tetragonal C12A7 in I-4
functional: GGA-PBE
remark: the highest of several in any direction
LO phonon at Γ: 893 cm⁻¹

monoclinic manganese phosphorus trisulfide in C2/m
functional: GGA-PBEsol
spin moment of Mn: 4.05 μB
measured: ordered moment = 4.43 μB (for Mn, by neutron diffraction)